Task: estimate the rVV10 result for C6H6N2O2Se (P-1).
Answer: hole mass (harmonic mean over directions) 2.732 m_e, shear modulus (Hill average) 7.76 GPa, Young's modulus (Hill average) 19.90 GPa and Poisson's ratio (Hill average) 0.283

Task: estimate the PBEsol+DMFT result for Al2Pt3Cu3Ni2 (Pm).
Answer: largest lasting moment of a d shell in the paramagnet 0.441 μB, largest instantaneous moment of a d shell 1.044 μB and mass enhancement of the quasiparticles 1.802

Task: estimate the HSE06 hybrid DFT result for MnLa2BaS5 (I4/mcm) (treated as non-magnetic) (remark: doubtful: it includes the strain energy of another functional's geometry).
Answer: energy relative to the ferromagnetic start 3585 meV per Mn atom

Q: What does rVV10 give for C16H8S3 (P212121) (remark: doubtful: the cell isn't fully relaxed)?
A: The mean electron mass is 3.46 m_e.

Task: estimate the r²SCAN+rVV10 result for Y3N2 (R-3m).
Answer: volume 18 Å³/atom

Q: What does PET-OMat-S (machine-learned potential) give for Ga3Ag2Sr (P6/mmm)?
A: The bulk modulus is 57 GPa.

Q: What does r2SCAN meta-GGA give for Ga4Sb3As7 (R3) (remark: doubtful: the gap is so narrow that the bands may be inverted)?
A: The mean electron mass is 0.15 m_e.

Q: What does r2SCAN meta-GGA give for Pt3MnLa2As4 (P-4m2) (ferromagnetic)?
A: The energy of formation is -1.0 eV/atom.

Task: estimate the DFT-LDA result for ZnMn3SeTe3 (P3m1) (in the unit cell of Cd3ZnSeTe3).
Answer: net moment 1.9 μB/atom

Task: estimate the rev-vdW-DF2 result for SnZrSe2Te2 (P-3m1).
Answer: energy of formation -0.7 eV/atom

Q: What does AM05 give for WCrPd4 (P4/mmm) (on the lattice of WMoPd4)?
A: The density of states within about 0.2 eV of the Fermi level is 0.990 states/eV per atom.

Task: estimate the HSE06 hybrid DFT result for In2B6N5P3 (P3m1).
Answer: theoretical band gap 0.0 eV

Q: What does evGW0@PBEsol give for beta-acetonitrile (C2H3N) (Cmc21) (under 4 GPa)?
A: The theoretical smallest direct gap is 10.12 eV.

Task: estimate the DFT (PBEsol) result for rock-salt tin monosulfide.
Answer: volume 24 Å³/atom
When it is measured, the volume is 24.39 Å³/atom (diffraction).

Q: What does MACE-MPA-0 (machine-learned potential) give for Fe3U2Si (P63/mmc)?
A: The volume is 14 Å³/atom.

Task: estimate the r²SCAN+SOC result for PdZrSi (Pnma).
Answer: theoretical band gap 0.0 eV

Q: What does HSE06 hybrid DFT give for Fe2AsI (R3m)?
A: The largest spin moment on one atom is 3.135 μB.

Q: What does vdW-DF-C09 give for ordered AlI0.5Br0.5 (C2/m)?
A: The mean electron mass is 0.56 m_e.

Q: What does SOGGA11 give for Ag3Zn6Ga2BO12 (I222)?
A: The volume is 12 Å³/atom.

Task: estimate the PET-MAD-S 1.6 (machine-learned potential) result for ordered Hg0.125Zn0.875S0.875Se0.125 (P3m1).
Answer: lowest optical phonon at the zone centre (negative if imaginary) 19.32 cm⁻¹

Task: estimate the HSEsol result for Sb2RuFeO6 (Cm).
Answer: largest spin moment on one atom 4.206 μB

Task: estimate the optPBE-vdW result for AlCo3Mn2 (Cmmm).
Answer: density of states within about 0.2 eV of the Fermi level 0.434 states/eV per atom, spin polarisation near the Fermi level 88.63 % and largest spin moment on one atom 2.654 μB

Task: estimate the r2SCAN meta-GGA result for ordered In0.8Al0.2P0.6As0.4 (I-4m2) (in the unit cell of In4AlP3Sb2).
Answer: shear modulus (Hill average) 32.93 GPa, Young's modulus (Hill average) 78.46 GPa, elastic constant C11 91.38 GPa, elastic constant C12 8.90 GPa and elastic constant C13 26.91 GPa

Q: What does DFT (PBEsol) give for BaNiPb3 (I4mm)?
A: The density of states within about 0.2 eV of the Fermi level is 0.388 states/eV per atom.

Task: estimate the non-SCC DFTB (tight binding) result for β-quartz silica.
Answer: energy relative to the P1 structure -23.20 meV/atom

Q: What does GFN1-xTB (tight binding) give for ordered Sn0.2Si0.8C (Cm)?
A: The transverse speed of sound in a polycrystal is 5.405 km/s and the elastic Debye temperature is 788.5 K.

Task: estimate the AK13 result for bismuth tungstate (Bi2WO6) (C2/m) (under uniaxial strain of -3% in the [010] direction).
Answer: mean electron mass 1.30 m_e

Q: What does HSE06 hybrid DFT give for RhSnTe (P21/c) (+1.5% biaxial strain in the (010) plane)?
A: The longest distance from Te to its first shell of neighbours is 2.951 Å and the strain normal to the (010) plane is -0.750 %.

Q: What does r2SCAN meta-GGA give for CrTa2Se4 (C2/m) (remark: doubtful: it includes the strain energy of another functional's geometry)?
A: The energy of formation is -0.8 eV/atom.

Task: estimate the PET-OMat-S (machine-learned potential) result for Ir2FeCr (P2/m).
Answer: energy of formation -0.2 eV/atom

Task: estimate the r2SCAN meta-GGA result for Ni2RuAgC (P4/mmm).
Answer: density 9.538 g/cm³, mean distance to the nearest neighbour 2.098 Å, lattice constant a 3.856 Å, lattice constant c 3.962 Å and mean distance from the Ag site to its 12 nearest neighbours 2.752 Å

Q: What does r2SCAN meta-GGA give for K2TiBr4I2 (C2/m)?
A: The onset of strong absorption (10 per μm) is 1.699 eV, the reflectance at 589 nm is 16.22 %, the refractive index at 589 nm is 1.949, the extinction coefficient at 589 nm is 0.780, the refractive index at 193 nm is 1.756 and the extinction coefficient at 193 nm is 0.227.